* tetragonal CuRuMo₂ in #99: DFT-r2SCAN cell parameter a 3.182 Å, c 5.610 Å, crystallographic density Dx 10.43 g/cm³, avg. NN distance rNN 2.627 Å
* cubic Mo₂WNb in #225: DFT-PBEsol cell parameter a 6.332 Å, crystallographic density Dx 12.26 g/cm³, avg. NN distance rNN 2.742 Å
* hcp Zn in P63/mmc, at 5 GPa: DFT-PBEsol cell parameter a 2.576 Å, c 4.683 Å, crystallographic density Dx 8.066 g/cm³, avg. NN distance rNN 2.576 Å, shortest Zn nearest-neighbour distance 2.576 Å, longest Zn bond length in the first coordination shell 2.774 Å; vs lab value: Zn (hcp, P63/mmc) at ambient pressure: a = 2.66, c = 4.95 Å; Zn (hexagonal close-packed, P63/mmc) at ambient pressure: density = 7.14 g/cm³
* K2Te in Fm-3m: DFT-r2SCAN cell parameter a 8.186 Å, crystallographic density Dx 2.492 g/cm³, avg. NN distance rNN 3.545 Å, shortest K nearest-neighbour distance 3.545 Å, longest K bond length in the first coordination shell 3.545 Å; vs lab value: a = 8.168 Å (antifluorite), density = 2.51 g/cm³ (fluorite, X-ray)
* MgBe2N2 in P-3m1, +0.5% uniaxial strain along [0001]: DFT-PBEsol cell parameter a 2.947 Å, c 5.106 Å, crystallographic density Dx 3.041 g/cm³, avg. NN distance rNN 1.857 Å, shortest Be nearest-neighbour distance 1.768 Å, longest Be bond length in the first coordination shell 1.799 Å; vs lab value: unstrained MgBe2N2 (P-3m1): a = 2.955, c = 5.088 Å (diffraction)
* wurtzite SiGe in P63mc, +2.4% biaxial strain in the (0001) plane: DFT-r2SCAN cell parameter a 3.997 Å, c 6.417 Å, crystallographic density Dx 3.768 g/cm³, avg. NN distance rNN 2.422 Å, shortest Ge nearest-neighbour distance 2.422 Å, longest Ge bond length in the first coordination shell 2.438 Å
* rhombohedral CuScO₂, at p = 5 GPa: DFT-PBEsol cell parameter a 3.160 Å, c 16.92 Å, crystallographic density Dx 4.783 g/cm³, avg. NN distance rNN 1.875 Å, shortest Cu nearest-neighbour distance 1.804 Å, longest Cu bond length in the first coordination shell 1.804 Å; vs lab value: CuScO2 (3-layer polytype, R-3m) at ambient pressure: a = 3.223, c = 17.071 Å (powder X-ray diffraction)
* zinc-blende ZnTe, at p = 0.5 GPa: DFT-PBEsol cell parameter a 6.050 Å, crystallographic density Dx 5.790 g/cm³, avg. NN distance rNN 2.620 Å, shortest Zn nearest-neighbour distance 2.620 Å, longest Zn bond length in the first coordination shell 2.620 Å, volume change -0.933 %; vs lab value: ZnTe (zincblende, F-43m) at ambient pressure: a = 6.09 Å (300 K), density = 5.64 g/cm³
* tetragonal Al₂InNAs₂ in #119, (001) biaxial strain, ε = +1%: DFT-r2SCAN cell parameter a 3.862 Å, c 15.48 Å, crystallographic density Dx 4.785 g/cm³, avg. NN distance rNN 2.265 Å, shortest In nearest-neighbour distance 2.563 Å, longest In bond length in the first coordination shell 2.563 Å
* trigonal GaScYN₃ in #156, (0001) biaxial strain, ε = -0.75%: DFT-PBEsol cell parameter a 3.207 Å, c 7.716 Å, crystallographic density Dx 5.936 g/cm³, avg. NN distance rNN 2.228 Å, shortest Ga nearest-neighbour distance 2.173 Å, longest Ga bond length in the first coordination shell 2.204 Å
* stishovite (silica): DFT-PBEsol cell parameter a 4.194 Å, c 2.683 Å, crystallographic density Dx 4.228 g/cm³, avg. NN distance rNN 1.768 Å, average distance d_avg from Si to the 6 nearest atoms 1.783 Å; vs lab value: a = 4.179, c = 2.665 Å (stishovite, 298 K, X-ray diffraction), density = 4.28 g/cm³ (stishovite, ambient conditions)
* rhombohedral cadmium chloride (CdCl₂) in #166, at p = 3 GPa: PBE+D3(BJ) cell parameter a 3.786 Å, c 16.51 Å, crystallographic density Dx 4.456 g/cm³, avg. NN distance rNN 2.622 Å, shortest Cl nearest-neighbour distance 2.622 Å, longest Cl bond length in the first coordination shell 2.622 Å; vs lab value: CdCl2 (C19, R-3m) at ambient pressure: density = 4.047 g/cm³; CdCl2 (CdCl2 type, R-3m) at ambient pressure: a = 3.854 Å
* 2H-silicon carbide in #186: DFT-PBEsol cell parameter a 3.081 Å, c 5.057 Å, crystallographic density Dx 3.202 g/cm³, avg. NN distance rNN 1.887 Å, shortest Si nearest-neighbour distance 1.887 Å, longest Si bond length in the first coordination shell 1.900 Å; vs lab value: a = 3.081, c = 5.039 Å (α, wurtzite), density = 3.2 g/cm³ (2H wurtzite, single crystal, X-ray density, X-ray diffraction)
* trigonal Al₂GaN₃ in #164: DFT-PBEsol cell parameter a 2.905 Å, c 7.121 Å, crystallographic density Dx 5.288 g/cm³, avg. NN distance rNN 2.043 Å
* 2H-germanium, at p = 3 GPa: DFT-PBEsol cell parameter a 3.942 Å, c 6.499 Å, crystallographic density Dx 5.516 g/cm³, avg. NN distance rNN 2.418 Å, shortest Ge nearest-neighbour distance 2.418 Å, longest Ge bond length in the first coordination shell 2.432 Å; vs lab value: Ge (P63/mmc): a = 3.986, c = 6.577 Å (nanostructure, synchrotron X-ray diffraction); Ge (α, Fd-3m) at ambient pressure: density = 5.32 g/cm³
* GaAlSb2 in P-4m2, +1.2% biaxial strain in the (001) plane: DFT-r2SCAN cell parameter a 4.412 Å, c 6.080 Å, crystallographic density Dx 4.773 g/cm³, avg. NN distance rNN 2.678 Å, shortest Ga nearest-neighbour distance 2.676 Å, longest Ga bond length in the first coordination shell 2.676 Å
* B1 lead sulfide, at p = 2 GPa: DFT-PBEsol cell parameter a 5.842 Å, crystallographic density Dx 7.971 g/cm³, avg. NN distance rNN 2.921 Å, shortest S nearest-neighbour distance 2.921 Å, longest S bond length in the first coordination shell 2.921 Å, volume change -3.061 %; vs lab value: PbS (cubic, Fm-3m) at ambient pressure: a = 5.936 Å (299 K), density = 7.5973 g/cm³
* fluorite-type Ga₂Au: DFT-PBEsol cell parameter a 6.085 Å, crystallographic density Dx 9.915 g/cm³, avg. NN distance rNN 2.635 Å; vs lab value: a = 6.076 Å (C1)
* tetragonal titanium hydride, at p = 6 GPa: DFT-PBEsol cell parameter a 3.149 Å, c 4.054 Å, crystallographic density Dx 4.120 g/cm³, avg. NN distance rNN 1.873 Å, shortest H nearest-neighbour distance 1.873 Å, longest H bond length in the first coordination shell 2.227 Å; vs lab value: TiH2 (tetragonal, I4/mmm) at ambient pressure: density = 3.9 g/cm³; TiH2 (ε, face-centred tetragonal, I4/mmm) at ambient pressure: a = 4.44 Å (face-centred tetragonal cell, cathodically formed hydride layer)
* cubic RhNaK₂F₆ in #225: DFT-r2SCAN cell parameter a 8.323 Å, crystallographic density Dx 3.665 g/cm³, avg. NN distance rNN 2.193 Å; vs lab value: a = 8.362 Å (elpasolite, powder), density = 3.57 g/cm³ (elpasolite, powder)
* BN in F-43m, at 20 GPa: DFT-PBEsol cell parameter a 3.551 Å, crystallographic density Dx 3.681 g/cm³, avg. NN distance rNN 1.538 Å, shortest B nearest-neighbour distance 1.538 Å, longest B bond length in the first coordination shell 1.538 Å, volume change -4.632 %; vs lab value: BN (cubic (borazon), F-43m) at ambient pressure: density = 3.45 g/cm³ (single crystal); BN (zincblende, F-43m) at ambient pressure: a = 3.616 Å (X-ray powder diffraction)
* rhombohedral dicalcium nitride (Ca₂N) in #166, at p = 2 GPa: DFT-PBEsol cell parameter a 3.514 Å, c 18.51 Å, crystallographic density Dx 2.370 g/cm³, avg. NN distance rNN 2.379 Å, shortest Ca nearest-neighbour distance 2.379 Å, longest Ca bond length in the first coordination shell 2.379 Å; vs lab value: Ca2N (R-3m) at ambient pressure: a = 3.624, c = 19.1 Å (powder diffraction)
* Pb3Se2Te in P-3m1: DFT-PBEsol cell parameter a 4.396 Å, c 10.76 Å, crystallographic density Dx 8.368 g/cm³, avg. NN distance rNN 3.084 Å
* monoclinic magnesium cyanamide (MgCN₂) in #12: DFT-PBEsol cell parameter a 5.639 Å, b-axis lattice constant 3.254 Å, c 5.084 Å, crystallographic density Dx 2.468 g/cm³, avg. NN distance rNN 1.471 Å, average distance d_avg from Mg to the 6 nearest atoms 2.192 Å
* AlB2-type lutetium diboride in #191: DFT-PBEsol cell parameter a 3.216 Å, c 3.655 Å, crystallographic density Dx 9.971 g/cm³, avg. NN distance rNN 2.106 Å; vs lab value: a = 3.246, c = 3.704 Å (hexagonal), density = 9.656 g/cm³ (X-ray density)
* NaH in Fm-3m: DFT-PBEsol cell parameter a 4.792 Å, crystallographic density Dx 1.449 g/cm³, avg. NN distance rNN 2.396 Å, shortest Na nearest-neighbour distance 2.396 Å, longest Na bond length in the first coordination shell 2.396 Å; vs lab value: a = 4.879 Å (fcc), density = 1.36 g/cm³ (rock salt, X-ray density)
* CrB-type calcium monosilicide, at p = 4 GPa: DFT-PBEsol cell parameter a 4.367 Å, b-axis lattice constant 10.43 Å, c 3.798 Å, crystallographic density Dx 2.617 g/cm³, avg. NN distance rNN 2.691 Å, shortest Ca nearest-neighbour distance 2.986 Å; vs lab value: CaSi (Cmcm): a = 4.59, b = 10.795, c = 3.91 Å (diffraction, on the paper's own axes); CaSi (orthorhombic, Cmcm) at ambient pressure: density = 2.39 g/cm³ (298 K)
* GaBPSb in P3m1: DFT-PBEsol cell parameter a 3.742 Å, c 6.268 Å, crystallographic density Dx 5.097 g/cm³, avg. NN distance rNN 2.148 Å, shortest P nearest-neighbour distance 1.982 Å, longest P bond length in the first coordination shell 1.982 Å
* Hf2Ge in I4/mcm: DFT-PBEsol cell parameter a 6.555 Å, c 5.245 Å, crystallographic density Dx 12.66 g/cm³, avg. NN distance rNN 2.743 Å, shortest Ge nearest-neighbour distance 2.622 Å, longest Ge bond length in the first coordination shell 2.804 Å; vs lab value: a = 6.58, c = 5.37 Å (CuAl2 type)
* cubic lithium antimonide: DFT-PBEsol cell parameter a 6.487 Å, crystallographic density Dx 3.470 g/cm³, avg. NN distance rNN 2.809 Å, shortest Sb nearest-neighbour distance 2.809 Å, longest Sb bond length in the first coordination shell 2.809 Å; vs lab value: a = 6.572 Å (β, BiF3 type), density = 3.29 g/cm³ (β)
* cubic trivanadium silicide, at p = 9 GPa: DFT-r2SCAN cell parameter a 4.615 Å, crystallographic density Dx 6.114 g/cm³, avg. NN distance rNN 2.375 Å, shortest V nearest-neighbour distance 2.307 Å, longest V bond length in the first coordination shell 2.826 Å, volume change -3.983 %; vs lab value: V3Si (A15, Pm-3n) at ambient pressure: a = 4.722 Å; V3Si (Cr3Si type, Pm-3n) at ambient pressure: density = 5.69 g/cm³
* orthorhombic GeSi₃ in #42, under uniaxial strain of -1% in the [100] direction: DFT-r2SCAN cell parameter a 3.839 Å, b-axis lattice constant 9.461 Å, c 9.568 Å, crystallographic density Dx 2.998 g/cm³, avg. NN distance rNN 2.355 Å, shortest Ge nearest-neighbour distance 2.372 Å